Calculated properties

compound	symmetry	system	functional	remark	net spin moment [μB/atom]	experiment
MnCoAl	I4mm	keeping the MnCoGa lattice	PBEsol+SOC	-	1.27	-
UPdSb2	P4/nmm	(001) in-plane biaxial strain of +1%	HSE12s	-	0.00	-
VTiNbS6	Cm	-2.25% axial strain along [010] at fixed cross-section	r²SCAN+D3(BJ)	-	0.22	-
CoCu6	R-3	-	optB88-vdW	-	0.19	-
Mn2IrRh2PtAl2	P-4m2	P-4m2 ordering, 100% unlike pairs	DFT-PBEsol	-	1.11	-
Fe2In3	P-3m1	(0001) in-plane biaxial strain of +1%	PBEsol+SOC	-	0.86	-
CaCrO2	P4/mmm	-	DFT (LDA)	not the ground state	0.71	-
FeCo4Pt6Ni	Pmm2	-	vdW-DF2	-	1.02	-
Ir2NiSn	P4/mmm	keeping the Co2NiSn lattice	DFT-PBEsol	-	0.00	-
Zr3CrSe6	R-3	-	revTPSS	-	0.40	-
LuMn6Se8	Fm-3m	+2% axial strain along [111] at fixed cross-section	DFT-HSE06	not the ground state	1.93	-
Nd2CoO4	I4/mmm	-	DFT-PBEsol	doubtful	1.03	-
Pb3NiN2O	P4/mmm	-	DFT (LDA)	-	0.00	-
AgNi2VS4	P-42m	(001) in-plane biaxial strain of +2%	WC	-	0.20	-
MnCo3Fe2Ni2	P-4m2	keeping the MnCo3Pt2Ni2 lattice	MS-B86bl	-	1.99	-
Pb2RuTaO6	P4/mmm	(110) in-plane biaxial strain of -1%	OFR2	-	0.10	-
Pt6FeIr	P-3m1	keeping the Rh6FeIr lattice	DFT-PBEsol	-	0.52	-
MnNi6Ga	P4/mmm	[001] axis strained uniaxially by -2.4%	DFT-PBEsol	-	0.62	-
AgCrP2S6	P2/c	[001] axis strained uniaxially by +2.4%	DFT (LDA)	not the ground state	0.30	-
H8Mn3P2O12	P21/c	-	DFT-PBEsol	not the ground state	0.60	-
HoCo3B2	P6/mmm	-	DFT-HSE06	-	0.86	saturation moment per atom = 1.627 μB (magnetization at 4.2 K up to 7 T)
KReBr6	R-3	-	revTPSS	-	0.25	-
Ti5Cu6Al	Immm	(010) in-plane biaxial strain of -0.8%	DFT-r2SCAN	-	0.38	-
Pd3Pt2Ni3	R3m	FM ordering	DFT (LDA)	-	0.42	-